First-principles data

- VNb2CN2 [P-3m1]: LDA (VWN) total magnetic moment per atom 0.00 μB per atom
- Ti3Fe5 [Im-3m]: LDA total magnetic moment per atom 0.52 μB per atom
- Fe3Pt4Ni5 [Amm2]: PBEsol total magnetic moment per atom 1.16 μB per atom
- Sr2MgOsO6 [Fm-3m], sheared by +2.25% between the [110] and [001] axes: PBEsol total magnetic moment per atom 0.17 μB per atom
- MnPSe3, sheet: PBEsol (remark: not the ground state) total magnetic moment per atom 0.99 μB per atom
- SmS [Fm-3m], +1% uniaxial deformation along [110]: PBEsol total magnetic moment per atom 2.93 μB per atom
- H4CuO2Cl2 [C2/m]: PBEsol (remark: not the ground state; doubtful) total magnetic moment per atom 0.11 μB per atom
- Ca2CrO4 [I4/mmm], +1.5% biaxial strain parallel to (001): PBE total magnetic moment per atom 0.29 μB per atom
- FeNi2 [Cmmm]: PBEsol total magnetic moment per atom 1.32 μB per atom [experiment: FeNi2 (alloy, Fm-3m): saturation moment per atom 1.444 μB (2 K, SQUID)]
- Ti3CrN4 [Pm-3m]: vdW-DF-C09 total magnetic moment per atom 0.29 μB per atom
- Mn3CoNi8 [Pmmm]: PBEsol total magnetic moment per atom 1.15 μB per atom
- Ni8CAs [P4/mmm]: PBE total magnetic moment per atom 0.16 μB per atom
- Pd3PtGe2V2 [Pm]: r2SCAN total magnetic moment per atom 0.45 μB per atom
- Mn3Zn5O8 [Cm]: PBE+U total magnetic moment per atom 0.31 μB per atom
- NiBr2 [P-3m1]: rev-vdW-DF2 total magnetic moment per atom 0.67 μB per atom
- RbLi7Co2O6 [C2/m]: PBE+U total magnetic moment per atom 0.00 μB per atom